Simulation summary

Task: estimate the LDA result for ordered In₀.₅Ga₀.₅Se [#160] (+3% uniaxial deformation along [11̄00]).
Answer: atomic volume 26.1 A^3/atom

Q: What does r²SCAN give for PbZnSeTe [#160]?
A: The atomic volume is 33.7 A^3/atom.

Task: estimate the r²SCAN result for In₁₀GaGe [#5].
Answer: calculated VBM–CBM gap 0.00 eV

Q: What does PBE+D3(BJ) give for ZrSSe [#164] (with the lattice vectors of SnSSe)?
A: The calculated lowest direct bandgap is 0.713 eV.

Q: What does PBE give for ordered Ge₁.₅Si₁.₅N₄ [#174] (remark: doubtful)?
A: The reciprocal of the direction-averaged inverse hole effective mass is 5.999 mₑ.

Q: What does PET-OMat-S (machine-learned potential) give for Ca₂Hg₃Ge [#166] (+3% uniaxial deformation along [112̄0])?
A: The atomic volume is 25.4 A^3/atom.

Task: estimate the PET-OMat-S (machine-learned potential) result for Al₃NPAs [#156].
Answer: K_0 88 GPa

Q: What does PBEsol+D3 give for GaBAs₂ [#160]?
A: The frequency of the lowest Γ-point optical mode (negative values denote imaginary frequencies) is 79.13 1/cm.

Task: estimate the PW91 result for TaNbV₂O₁₀ [#38] (biaxially strained by +3% in the (001) plane).
Answer: atomic volume 16.5 A^3/atom

Q: What does rVV10 give for GeBi₃SbTe₇ [#156]?
A: The lattice parameter a is 4.438 Å, the c lattice constant is 24.17 Å, the mass density is 6.906 g/cc, the avg. NN distance r_NN is 3.111 Å, the minimum first-shell distance around Ge is 3.067 Å and the distance from Ge to its farthest first-shell neighbor is 3.077 Å.

Q: What does PBEsol give for KLaTi2O6 [P4/mmm] (-1.2% biaxial strain in the (001) plane)?
A: The elastic strain energy is 4.001 meV atom⁻¹ and the average of the two in-plane principal stresses (tension taken as positive) is -4.323 GPa.

Q: What does LDA give for Fe₅Pd₂PtNi₂ [#99]?
A: The net magnetic moment μ is 1.64 μB per atom.

Task: estimate the PET-OMat-S (machine-learned potential) result for Mo₂AgTe₄ [#227].
Answer: longitudinal sound speed in the polycrystalline material 3.145 km s⁻¹, v_t (polycrystal) 1.624 km s⁻¹ and θ_D from the mean sound velocity 176.9 K

Q: What does MACE-MPA-0 (machine-learned potential) give for Mo₆SiAs [#200]?
A: The longitudinal sound speed in the polycrystalline material is 6.323 km s⁻¹, the v_t (polycrystal) is 2.812 km s⁻¹ and the θ_D from the mean sound velocity is 382.1 K.

Task: estimate the PET-OMAD-S (machine-learned potential) result for Ba₂AuSbTe₄ [#47].
Answer: frequency of the lowest Γ-point optical mode (negative values denote imaginary frequencies) -88.90 1/cm

Task: estimate the PBE+U+D3(BJ)-ATM result for α-V2O5 [Pmmn] (at 2 GPa).
Answer: calculated lowest direct bandgap 2.479 eV
When V2O5 (Pmmn) at ambient pressure is measured, the smallest direct gap is 2.3 eV (powder, diffuse reflectance).

Q: What does PBE give for NbVZn₄ [#194]?
A: The atomic volume is 14.7 A^3/atom.

Task: estimate the LDA result for InBNP [#156].
Answer: DOS within ~0.2 eV of E_F 0.213 states/eV per atom and mean Fermi velocity ⟨v_F⟩ 9.444 10⁵ m/s

Task: estimate the PBE result for SnGeSi₂O₈ [#44].
Answer: reciprocal of the direction-averaged inverse hole effective mass 1.346 mₑ

Q: What does GFN1-xTB (tight binding) give for Ga₃P₂As [#119]?
A: The atomic volume is 23.0 A^3/atom.

Q: What does PBEsol give for Li4ZrS3O [Cmc21]?
A: The conduction-band effective mass is 1.72 mₑ.

Task: estimate the PBE result for LaYAl₂O₆ [#121] (biaxially strained by -1.5% in the (001) plane).
Answer: atomic volume 10.5 A^3/atom

Task: estimate the PET-MAD-S 1.6 (machine-learned potential) result for ScNbSi₂ [#31] (biaxially strained by -2.4% in the (010) plane).
Answer: atomic volume 15.9 A^3/atom

Task: estimate the optB88-vdW result for AgAl₅S₈ [#216] (under 6 GPa pressure).
Answer: reciprocal of the direction-averaged inverse hole effective mass 0.961 mₑ

Q: What does PBE+D3(BJ) give for ScTaP₂Cl₂ [#10] (under 4 GPa pressure)?
A: The DOS within ~0.2 eV of E_F is 0.398 states/eV per atom.

Task: estimate the LDA result for Sn₂NF [#31] (-3% uniaxial deformation along [100], cell otherwise fixed).
Answer: elastic strain energy 4.894 meV atom⁻¹ and uniaxial tensile stress (negative in compression) -3.057 GPa

Task: estimate the LDA result for Cd2SSe [I212121].
Answer: formation energy from the elements -0.60 eV/atom

Task: estimate the rigid-ion Morse (force field) result for MgZnTi₂O₆ [#8] (remark: doubtful: it relaxed to a cell whose proportions differ from the given one's by over 8%).
Answer: atomic volume 11.4 A^3/atom

Task: estimate the PBEsol result for Bi₂CoAlO₆ [#146].
Answer: atomic volume 10.9 A^3/atom

Q: What does PBEsol give for Ga₅Al₃As₂Sb₆ [#6] (+2.4% uniaxial deformation along [010])?
A: The lattice parameter a is 7.277 Å, the unit cell dimension b is 4.355 Å, the c lattice constant is 13.93 Å, the mass density is 4.928 g/cc, the avg. NN distance r_NN is 2.574 Å and the minimum first-shell distance around As is 2.478 Å.

Q: What does r²SCAN give for Fe₂Se₃O₉ [#176] (-1.5% uniaxial deformation along [0001]) (remark: not the ground state)?
A: The net magnetic moment μ is 0.71 μB per atom.

Task: estimate the MACE-MPA-0 (machine-learned potential) result for CaSeS [Cc].
Answer: frequency of the lowest Γ-point optical mode (negative values denote imaginary frequencies) 35.13 1/cm